[PBEsol on rescaled r2SCAN geometries] TiTaN2 (I41/amd): formation energy from the elements = -1.53 eV/atom
[r2SCAN meta-GGA] B2 Nb1 (P6/mmm, No. 191): formation energy from the elements = -0.76 eV/atom [experiment: formation enthalpy = -247 kJ/mol (298 K, oxygen bomb calorimetry)]